Calculations on dimagnesium silicate (Mg₂SiO₄) in Pnma with r²SCAN yield a volume per atom of 9.2 Å^3/atom. When it is measured, the volume is 10.37 Å³/atom (diffraction).
Calculations on the strontium calcium gold arsenide SrCaAu₂As₂ in P6₃/mmc with r²SCAN yield a volume per atom of 23.6 Å^3/atom.
With r²SCAN, we obtain for the cobalt tin germanide CoSnGe in Pmc2₁ a volume per atom of 17.9 Å^3/atom.
Calculations on intermetallic HfTi₄Cu₈Al₃ in Pm3̄m with GGA-PBEsol yield a volume per atom of 13.8 Å^3/atom.
Calculations on Fe₂GeO₅ in I4₁/amd with r²SCAN yield a volume per atom of 12.0 Å^3/atom.
Calculations on trivanadium heptaoxide (V₃O₇) in C2/c with r2SCAN+U yield a volume per atom of 12.2 Å^3/atom.
With r²SCAN, we obtain for the barium manganese oxide BaMn₂O₃ in Fdd2 a volume per atom of 15.3 Å^3/atom. Experimentally, BaMn2O3 (Immm) has a volume of 14.23 Å³/atom (diffraction).
Calculations on the beryllium manganese oxide BeMnO₂ in I4̄2d with r2SCAN+U yield a volume per atom of 9.5 Å^3/atom.